When an atomically thin sheet of Zr2WHfSe8 is calculated with rSCAN, the WF is 5.27 eV.
In experiments on Cs2AgInBr6 (Fm-3m), the optical gap is 2.36 eV (powder, diffuse reflectance). When double perovskite Cs2AgInBr6 (Fm-3m) is calculated with DFT (r2SCAN), the calculated Eg^dir is 0.729 eV.